TiRh2CuAl8 (space group Cmmm), +3% uniaxial deformation along [001]
functional: PET-OMAD-S (machine-learned potential)
E_strained − E_unstrained: 8.969 meV atom⁻¹
stress along the uniaxial loading direction (positive for tension): 5.364 GPa

Sn3S2Se4 (space group C2/m), C2/m site ordering, fraction of unlike pairs = 44%
functional: PBE+D3(BJ)
calculated E_gap: 0.5 eV

Pt (platinum) (space group Fm-3m)
functional: PBE
bulk modulus K: 253 GPa
experiment: bulk modulus 276.4 GPa (300 K)

TaNb2C3 (space group C2/m), Immm atomic arrangement
functional: r2SCAN
DOS within ~0.4 eV of E_F: 0.342 states/eV per atom

Sn2Si4C3Ge3 (space group P3m1), +1.2% biaxial strain parallel to (0001)
functional: rev-vdW-DF2
remark: doubtful
minimum distance from Ge to its nearest neighbors: 2.286 angstrom

CuPbO2, atomically thin sheet
functional: revPBE
calculated E_gap: 0.0 eV

Al2SeS (space group Pmn21), +1.6% uniaxial deformation along [100]
functional: PBE
calculated E_gap: 1.7 eV

Co5AgCu2 (space group Pm)
functional: EAM (force field)
mean atomic volume: 12 Å³ per atom

InB3P4 (space group R3m)
functional: GFN1-xTB (tight binding)
remark: without LO-TO splitting
ω_max(Γ): 781 1/cm

In4AlSb5 (space group R3m)
functional: PBEsol
crystallographic density D_x: 5.424 g/cm³
⟨d_NN⟩: 2.773 angstrom
unit cell dimension a: 4.561 angstrom
c-axis length: 55.82 angstrom
average distance from the Sb site to its 4 nearest neighbors: 2.793 angstrom

SiSn (space group R-3m)
functional: PET-MAD-S 1.6 (machine-learned potential)
Voigt–Reuss–Hill shear modulus: 31.84 GPa
E_Hill: 80.47 GPa
C11: 106.3 GPa
C12: 39.58 GPa
C13: 27.61 GPa
C33: 109.2 GPa

In2O3 (indium oxide) (space group P-4m2)
functional: r2SCAN+D4
mean atomic volume: 14 Å³ per atom
experiment: In2O3 (R-3c): volume 12.61 Å³/atom (diffraction)